crystal	symmetry	system	method	remark	result	experiment
MgCdSTe(11-20) slab	#160	8.6 Å thick film	PBEsol	-	average distance from each atom to its closest neighbor 2.509 angstrom; film thickness measured between the outermost atomic centers 7.426 angstrom; minimum interatomic distance 2.378 angstrom	-
GaAl2PAs2	#156	neutral Ga monovacancy, supercell of 24 atoms	r2SCAN	-	theoretical widest DOS gap near the Fermi level EF 1.284 eV; theoretical HOMO-LUMO gap 0.000 eV	-
cesium lanthanum cadmium nitride (CsLaCdN2)	#36	-	PBEsol	without LO-TO splitting	top zone-centre optical mode 501 cm-1	-
alpha-SnO	P4/nmm	sheet, 1 layer	vdW-DF-C09	-	cleavage energy Ecl 0.6 J m-2	-
W2S3Se	#156	vanadium dopant on a W site (site 2 of 4), V doping level: 8.33%	LDA	doubtful	total spin moment ms of the cell 0.020 Bohr magnetons; largest on-site spin moment 0.006 Bohr magnetons	-
Ga3AlN4	Cm	(010) surface, 6.3 Å film	MACE-MPA-0 (machine-learned potential)	-	surface formation energy 1.7 J m-2	-
GeSSe	#156	sheet, 2-layer	PBE+D3(BJ)	-	work function 5.9 eV	-
ZnSiN2(11-20) slab	#156	6.1 Å thick film	HSE06@PBE	-	theoretical electronic band gap 2.7 eV	-
Sn4S6TeSe	Pm	-	PBE+D3(BJ)	-	average DOS within approximately ±0.4 eV of the Fermi level 0.118 states/eV per atom; ΔH_mix relative to Sn2S3Se (Pm) and Sn2S3Te (Pm) 2.950 meV atom⁻¹	-
zirconium nickel arsenide (ZrNi4As2)	#136	(001) surface, 3.7 Å thick film	LDA	-	work function 4.7 eV	-
indium gallium nitride (InGaN2)	#156	-	PBE	-	theoretical widest DOS gap near the Fermi level EF 0.348 eV; theoretical HOMO-LUMO gap 0.348 eV	In0.5Ga0.5N (alloy, wurtzite, P63mc): band gap = 1.75 eV (film, 295 K, optical absorption)
gallium aluminum arsenide (Ga5AlAs6)	#3	-	mBJ	-	theoretical widest DOS gap near the Fermi level EF 1.361 eV; theoretical HOMO-LUMO gap 1.361 eV	-